CaCu5-type LaCu5
functional: DFT (PBEsol)
lattice parameter along the a axis: 5.094 Å
cell length c: 4.058 Å
expt.: a = 5.186, c = 4.11 Å (D2d)

rock-salt silicon carbide
functional: DFT-LDA
remark: doubtful
density of electronic states g(E) within roughly 0.4 eV on either side of the Fermi level: 0.127 states/eV per atom

carbon (Fmmm, No. 69), 2D sheet, number of layers: 2
functional: HSE06 hybrid DFT
calculated band gap: 0.00 eV
expt.: C (graphene, P6/mmm): band gap = 0.26 eV (monolayer, film, epitaxial graphene on SiC, substrate-induced gap)

TiGeSi (C2/c, No. 15)
functional: MACE-MPA-0 (machine-learned potential)
volume: 15.0 Å3/atom

ordered In0.5Ga0.5As0.5Sb0.5(11-20) surface (P3m1, No. 156), film thickness 8.5 Å
functional: DFT-LDA
CBM depth below vacuum: 4.09 eV

Ge3SSeTe(11-20) surface (P3m1, No. 156), film thickness 9.9 Å
functional: DFT (PBEsol)
CBM depth below vacuum: 4.14 eV

bismuth selenide(100) surface (Pnma, No. 62), film thickness 11.7 Å
functional: DFT (PBE)
ionization potential: 5.34 eV

ZrSn2Se6, 2D sheet
functional: DFT (PBE)
CBM depth below vacuum: 5.49 eV

β-gallium(II) sulfide, 2D sheet, thickness 1 layer
functional: revPBE+D3(BJ)
ionization potential: 6.22 eV
expt.: GaS (P63/mmc): ionisation energy = 6.5 eV (ultraviolet photoemission in ultrahigh vacuum)

tungsten disulfide, neutral point defect V_S in a sheet, supercell of 36 atoms, under sulfur-rich conditions
functional: PET-OMat-S (machine-learned potential)
E_f: 3.03 eV

MnP-type platinum silicide(010) surface, film thickness 7.2 Å
functional: DFT (PBEsol)
surface energy γ: 1.72 J m⁻²

HfWC, (11-20) thin film, thickness ≈ 8 Å, Nb substituted for the outermost Hf
functional: DFT (PBEsol)
E_vac − EF: 3.76 eV